Computed values

## Ba2AuAs [R3m]
r²SCAN results
lattice constant a: 4.711 Å
lattice constant c: 23.83 Å
density: 5.943 g/cm³
mean distance to the nearest neighbour: 3.299 Å

## RbTlPdF3Br [Pm], under biaxial strain of -1% in the (001) plane
r²SCAN results
lattice constant a: 6.337 Å
lattice constant b: 3.815 Å
lattice constant c: 6.584 Å
density: 5.728 g/cm³
mean distance to the nearest neighbour: 2.276 Å
shortest distance from Rb to its first shell of neighbours: 2.805 Å

## Ga4Te3Se [P3m1]
r²SCAN+D3(BJ) results
lattice constant a: 3.998 Å
lattice constant c: 16.74 Å
density: 5.306 g/cm³
mean distance to the nearest neighbour: 2.521 Å
shortest distance from Te to its first shell of neighbours: 2.641 Å
longest distance from Te to its first shell of neighbours: 2.644 Å

## Ga2InAsSb2 [Imm2], ε_[001] = +3%, uniaxial
r²SCAN results
lattice constant a: 4.280 Å
lattice constant b: 4.302 Å
lattice constant c: 18.95 Å
density: 5.451 g/cm³
mean distance to the nearest neighbour: 2.621 Å
shortest distance from In to its first shell of neighbours: 2.668 Å

## In2Ga2As3Sb [P3m1], at 2 GPa
r²SCAN results
lattice constant a: 4.178 Å
lattice constant c: 13.93 Å
density: 5.644 g/cm³
mean distance to the nearest neighbour: 2.529 Å
shortest distance from In to its first shell of neighbours: 2.588 Å
longest distance from In to its first shell of neighbours: 2.785 Å

## NaScAg2Cl6 [R3]
r²SCAN results
lattice constant a: 6.770 Å
lattice constant c: 18.09 Å
density: 3.445 g/cm³
mean distance to the nearest neighbour: 2.554 Å
shortest distance from Ag to its first shell of neighbours: 2.636 Å
longest distance from Ag to its first shell of neighbours: 2.949 Å

## BaZrN2 [P4/nmm], at a pressure of 16 GPa
r²SCAN results
lattice constant a: 4.043 Å
lattice constant c: 7.942 Å
density: 6.563 g/cm³
mean distance to the nearest neighbour: 2.147 Å
shortest distance from N to its first shell of neighbours: 1.951 Å
longest distance from N to its first shell of neighbours: 2.146 Å
experimental value: BaZrN2 (P4/nmm) at ambient pressure: a = 4.161, c = 8.392 Å (powder, diffraction)

## HgZn4S5 [I-4], under biaxial strain of -0.8% in the (001) plane
r²SCAN results
lattice constant a: 8.601 Å
lattice constant c: 5.555 Å
density: 5.030 g/cm³
mean distance to the nearest neighbour: 2.352 Å
shortest distance from Zn to its first shell of neighbours: 2.329 Å
longest distance from Zn to its first shell of neighbours: 2.341 Å

## MgCdSn2As4 [I-4]
r²SCAN results
lattice constant a: 6.118 Å
lattice constant c: 11.97 Å
density: 4.997 g/cm³
mean distance to the nearest neighbour: 2.624 Å

## vanadium(IV) sulfide [R-3m], under biaxial strain of -0.8% in the (0001) plane
r²SCAN+D3(BJ) results
lattice constant a: 3.144 Å
lattice constant c: 17.90 Å
density: 3.740 g/cm³
mean distance to the nearest neighbour: 2.331 Å
shortest distance from V to its first shell of neighbours: 2.331 Å
longest distance from V to its first shell of neighbours: 2.331 Å

## orthorhombic silicon(IV) sulfide
HSE06+D3 results
lattice constant a: 5.566 Å
lattice constant b: 10.17 Å
lattice constant c: 5.535 Å
density: 1.954 g/cm³
mean distance to the nearest neighbour: 2.126 Å
experimental value: a = 5.564 Å (structure determination, on the paper's own axes), density 2.02 g/cm³ (orthorhombic)

## Ba2Ag2S2Se [C2/m], under biaxial strain of +3% in the (001) plane
HSE results
lattice constant a: 15.53 Å
lattice constant b: 4.588 Å
lattice constant c: 6.220 Å
density: 4.944 g/cm³
mean distance to the nearest neighbour: 2.759 Å
shortest distance from Ba to its first shell of neighbours: 3.112 Å

## CuBS2 [I-42d]
r²SCAN results
lattice constant a: 4.988 Å
lattice constant c: 9.034 Å
density: 4.092 g/cm³
mean distance to the nearest neighbour: 2.026 Å
mean distance from B to its 4 nearest neighbours: 1.948 Å
experimental value: a = 5.044, c = 8.947 Å (powder X-ray diffraction)

## MgCdZnO3 [P3m1], at a pressure of 15 GPa
r²SCAN results
lattice constant a: 3.185 Å
lattice constant c: 8.194 Å
density: 5.770 g/cm³
mean distance to the nearest neighbour: 1.938 Å
shortest distance from Cd to its first shell of neighbours: 2.118 Å
longest distance from Cd to its first shell of neighbours: 2.126 Å

## AlPOTeSe2 [P1]
r²SCAN results
lattice constant a: 5.479 Å
lattice constant b: 5.879 Å
lattice constant c: 6.220 Å
density: 3.809 g/cm³
mean distance to the nearest neighbour: 1.964 Å

## HfVGa [P4/nmm]
GGA-PBEsol results
lattice constant a: 3.677 Å
lattice constant c: 7.255 Å
density: 10.13 g/cm³
mean distance to the nearest neighbour: 2.635 Å